First-principles data

1. Ge2Sn (space group I41/amd): LAK calculated E_gap 0.0 eV
2. LiBiS2 (space group R-3m, no. 166), -0.75% equibiaxial strain in (0001): DD-r2SCANH calculated E_gap 2.3 eV
3. In4LaY (space group F-43m, no. 216): WC calculated E_gap 0.0 eV
4. Mo2Ru3Cu2Rh (space group Amm2, no. 38): hybrid DFT (HSE06) calculated E_gap 0.0 eV
5. Cs2KMoCl6 (space group Fm-3m): DFT (PBEsol) calculated E_gap 1.4 eV
6. Sb2SeTe2 (space group C2/m, no. 12): PBEsol0 calculated E_gap 0.9 eV; vs experiment: Sb2SeTe2 (alloy, R-3m): band gap 0.24 eV (300 K, infrared transmission)
7. ordered Ba2.5Sr0.5BPO3 (space group P-6m2, no. 187): PBEsol+D3(BJ) calculated E_gap 1.6 eV
8. ordered In0.25Al0.75P0.5As0.5 (space group R3m, no. 160), +1% equibiaxial strain in (0001): r2SCAN0 calculated E_gap 2.9 eV
9. Hg2CdTe3 (space group Imm2, no. 44), cell parameters taken from Hg2ZnTe3: hybrid DFT (HSE06) calculated E_gap 0.6 eV
10. SrLaCdIn (space group F-43m): LDA+SOC calculated E_gap 0.0 eV
11. Sr2LaAl9 (space group R-3m, no. 166): HSE12+SOC calculated E_gap 0.0 eV
12. YTlGeCl6 (space group P312, no. 149): r2SCAN+SOC calculated E_gap 3.8 eV
13. AlGaS3 (space group Cc, no. 9): hybrid DFT (HSE06) calculated E_gap 3.5 eV
14. ordered Zn0.5Hg0.5PbS2 (space group P-42m, no. 111), cell parameters taken from ZnCd2HgS4: hybrid DFT (HSE06) calculated E_gap 1.0 eV
15. B2 AuMg (space group Pm-3m, no. 221), +2.25% equibiaxial strain in (001): HSE12+SOC calculated E_gap 0.0 eV
16. MgCN2 (space group P63/mmc, no. 194): HISS calculated E_gap 5.6 eV